When Cs2ReCl6 (space group Fm-3m) is calculated with r2SCAN+rVV10, the bulk modulus B is 16 GPa.
We ran Boltzmann equation in r2SCAN+rVV10, with Ag's mass set to 10 on AgAlSnSe₄ (space group I4̄) (temperature: 300, mass of: Ag, mass: 10.0) and found that its average lattice thermal conductivity at 300 K (BTE, r2SCAN) with the atomic mass of one element changed is 3.46 W/m·K, its lattice thermal conductivity along the most conductive direction at 300 K (BTE, r2SCAN, atomic mass of one element changed) is 4.14 W/m·K, its smallest principal component of the lattice thermal conductivity tensor at 300 K from the Boltzmann transport equation with r²SCAN and a modified mass for one element is 3.12 W/m·K, its ratio of κph along the most conductive direction to that along the least conductive at 300 K with one element assigned a different mass (Boltzmann transport, r²SCAN meta-GGA) is 1.32, its orientationally averaged lattice thermal conductivity κl at 300 K with monoisotopic elements and mass substitution on one species (Peierls–Boltzmann equation, r2SCAN) is 3.52 W/m·K and its average phonon linewidth-to-frequency ratio at 300 K from the r2SCAN Boltzmann transport equation with the mass of one element modified is 2.38 %.
When Sc₅Cu₂In₄ (space group Pbam) is calculated with DFT (r2SCAN) (remark: the magnetic order is undecided), the net magnetic moment μ is 0.02 μB per atom.
When MgHgSi₂P₄ (space group I4̄) is calculated with HSE06 with spin-orbit coupling where it matters, averaged at 300 K, over all directions, the average effective mass of holes with the HSE06 hybrid functional is 0.80 m_e.
We ran DFT (r2SCAN) on Sc3TiO6 (space group R-3) and found that its calculated smallest direct gap is 0.57 eV.
When ThHf₂N₄ (space group Cmcm) is calculated with r2SCAN+rVV10, the net magnetic moment μ is 0.00 μB per atom.
We ran DFT (r2SCAN) on pyrite-type GeN2 (space group Pa-3) and found that its D_calc is 6.53 g cm⁻³, its E_compound − E_competing phases is 325 meV/atom and its energy of cohesion is 4.29 eV atom⁻¹.
When Ti₂Ta₂C₃ (space group C2/m) is calculated with DFT (r2SCAN), the bulk modulus B is 235 GPa.
We ran DFT (r2SCAN) on the (021) face of Ti₂Ge₃ (space group Cmce) and found that its workfunction is 4.09 eV.
We ran DFT (r2SCAN) on the (110) face of wurtz-stannite Ag₂CdSiS₄ and found that its E_surf is 0.28 J m-2.
We ran hybrid DFT (HSE06) on MgCdS2 (space group P-4m2) and found that its calculated smallest direct gap is 3.15 eV, its calculated band gap including spin-orbit coupling is 3.12 eV, its D_calc is 3.47 g cm⁻³ and its E_compound − E_competing phases is 13 meV/atom.
We ran hybrid DFT (HSE06) on BiMoO₄ (space group Pna2₁) and found that its cell volume per atom is 13.8 A^3/atom.
We ran rev-vdW-DF2 on minrecordite CaZn(CO₃)₂ and found that its D_calc is 3.47 g cm⁻³ and its E_compound − E_competing phases is 2 meV/atom. Experimentally, CaZn(CO3)2 (R-3) has a density of 3.44 g/cm³ (minrecordite).
We ran r2SCAN+U, with HSE06's ε∞ on Ni₂P₂O₇ (space group C2/m) and found that its static dielectric constant κ is 8.2.
We ran r2SCAN+rVV10 on CaGeSe2 (space group R-3m) and found that its D_calc is 4.63 g cm⁻³, its E_compound − E_competing phases is 111 meV/atom and its energy of cohesion is 4.09 eV atom⁻¹.
When Sr₃Mg₇Ga₄ (space group Immm) is calculated with DFT (r2SCAN), the lowest principal value of ρe-ph at 300 K from the r2SCAN functional is 32.27 uOhm cm, the ratio of the largest to the smallest principal resistivity calculated with r2SCAN is 2.15, the phonon-limited resistivity at 77 K from the Ziman formula (r2SCAN) is 6.82 uOhm cm, the r2SCAN relative temperature coefficient of the electron-phonon resistivity, d(ln ρ)/dT, at 300 K is 0.356 % per K, the τ_Drude (300 K, r2SCAN) is 10.2 fs and the plasma energy ħω_p (r2SCAN) is 3.49 eV.
When X1-Gd₂SiO₅ is calculated with time-dependent r2SCAN, the position of the main maximum of −Im(1/ε) in TD-DFT is 35.3 eV.
We ran rev-vdW-DF2 on Rb2S (space group Pnma) and found that its cell volume per atom is 34.4 A^3/atom. Experiment gives Rb2S (Fm-3m) a volume of 37.31 Å³/atom (diffraction).
We ran DFT (r2SCAN) on CuHg₂AlTe₄ (space group I4̄) and found that its cell volume per atom is 31.1 A^3/atom.
We ran r2SCAN+U on olivine MgFeSiO₄ and found that its largest local moment is 3.46 μB, its magnetization is 0.00 T and its energy gain of the FM state over the most stable alternative spin configuration is -13 meV per magnetic atom.
We ran DFT (r2SCAN) on Sc₄TaN₅ (space group C2/m) and found that its rigidity modulus is 183 GPa and its modulus of elasticity in tension is 439 GPa.
We ran DFT (r2SCAN) on wurtzite-derived Zn₂SbN₃ (space group Cmc2₁) and found that its cell volume per atom is 12.9 A^3/atom.
We ran DFT (PBEsol) on Sc₅HfN₅ (space group C2/m) and found that its phonon contribution to the resistivity at T = 300 K along the best-conducting axis is 16.15 uOhm cm, its ratio of the largest to the smallest principal resistivity is 1.29, its electron-phonon resistivity at 77 K in the Ziman approximation is 0.76 uOhm cm, its temperature coefficient of resistivity (TCR) due to electron-phonon scattering at 300 K is 0.504 % per K, its electron momentum relaxation time at 300 K (Drude model) is 18.3 fs and its Drude plasma frequency ωp from PBEsol is 3.88 eV.
When AuTaO4 (space group P-1) (temperature: 300, grain: 20) is calculated with Boltzmann equation in PET-OMat, on a structure that the potential relaxed and DFT didn't, the average lattice thermal conductivity at 300 K for a grain size of 20 nm (BTE, machine-learning potential) is 3.35 W/m·K.
We ran DFT (r2SCAN) on Ag₂FeSiS₄ (space group Pmn2₁) and found that its cell volume per atom is 20.8 A^3/atom.
We ran DFT (r2SCAN) on PdAuSe₄ (space group P2/m) and found that its net magnetic moment μ is 0.00 μB per atom.
We ran Boltzmann equation in the hybrid HSE06, with Ge's mass set to 24.3 on Mg₂SnGeN₄ (space group Pmn2₁) (temperature: 300, grain: 20, mass of: Ge, mass: 24.3) and found that its relative coherence contribution to the lattice thermal conductivity at 300 K (BTE, HSE06, mass of one element modified) is 0.33 %, its four-phonon scattering fraction for heat-carrying phonons at 300 K (BTE, HSE06, one element's mass changed) is 2.0 %, its κL-weighted median phonon MFP at 300 K (HSE06 BTE, one element's atomic mass modified) is 478.6 nm, its a-axis phonon thermal conductivity κph at T = 300 K from HSE06 Boltzmann transport with one element's mass artificially changed is 55.04 W/m·K, its lattice thermal conductivity along the b axis at 300 K from the Boltzmann transport equation in HSE06 with the atomic mass of one element changed is 41.94 W/m·K and its κph parallel to c at 300 K from the Peierls–Boltzmann equation at the HSE06 level, with one element assigned a different mass is 51.66 W/m·K.
We ran r2SCAN+D4 on LaTe₃ (space group Cmcm) and found that its D_calc is 6.64 g cm⁻³, its E_compound − E_competing phases is -12 meV/atom and its density of states at the Fermi level is 0.20 per eV per atom. In the lab, it shows a density of 6.88 g/cm³ (orthorhombic (pseudotetragonal)).
We ran DFT (r2SCAN) on La₃Pt₄In₇ (space group C2/m) and found that its principal plasma energy ratio ħω_p,mid/ħω_p,max is 0.64, its solar absorptance αs (flat surface) is 38 %, its visible light transmittance of a film 10 nm thick is 27 %, its LSPR quality factor −ε′/ε″ (λ = 633 nm) is 0.43, its R at 633 nm is 62 % and its reflectance difference between polarizations at 633 nm is 2 points.
We ran r2SCAN+rVV10 on NaCd₄O₅ (space group Immm) and found that its largest local moment is 0.21 μB, its magnetization is 0.09 T, its absolute value of the spin polarization at EF is 93 % and its energy gain of the FM state over the most stable alternative spin configuration is 7 meV per magnetic atom.
When CrB-type YGe is calculated with DFT (r2SCAN), the principal plasma energy ratio ħω_p,mid/ħω_p,max is 0.53, the solar absorptance αs (flat surface) is 52 %, the visible light transmittance of a film 10 nm thick is 31.4 %, the LSPR quality factor −ε′/ε″ (λ = 555 nm) is 0.00, the R at 555 nm is 41 % and the reflectance difference between polarizations at 555 nm is 13 points.
When Y₃InN₂ (space group P6₃/mmc) is calculated with DFT (r2SCAN), the E_form is -1.47 eV atom⁻¹.